First-principles data

- ZrSi (space group Fm-3m), on the lattice of ZrAs: DFT (PBE) C44 22.89 GPa
- MgCuP (space group Pnma), +3.6% shear strain between [001] and [010]: SevenNet-l3i5 (machine-learned potential) ΔE vs. the undeformed cell 1.998 meV per atom, tangential stress 1.200 GPa
- Mn₃O₄ (space group Fd3̄m): DFT (r2SCAN) (remark: doubtful) mean atomic volume 11.1 Å^3/atom; vs observed: Mn3O4 (I41/amd): volume = 11.16 Å³/atom (diffraction)
- Pb₂CoHgO₄ (space group P4/mmm): WC DOS near EF (about ±0.2 eV) 0.523 states/eV per atom, spin polarization near the Fermi level -49.09 %, maximum spin magnetic moment on a single atom 1.370 Bohr magnetons
- Hf3S4Se2, sheet, -0.75% biaxial strain in its plane: WC reciprocal of the direction-averaged inverse hole effective mass 0.203 m_e
- HfZrO₃Se (space group Pmm2): vdW-DF-C09 (remark: doubtful) reciprocal of the direction-averaged inverse hole effective mass 0.929 m_e
- LaYAl2O6 (space group R32): GW (G₀W₀@PBE) calculated E_gap 6.90 eV
- ordered Ge₀.₁₂₅Si₀.₈₇₅ (space group R3m), -2.25% biaxial strain in the (0001) plane: GFN1-xTB (tight binding) (remark: doubtful: the gap is so narrow that the bands may be inverted) electron band mass 0.32 m_e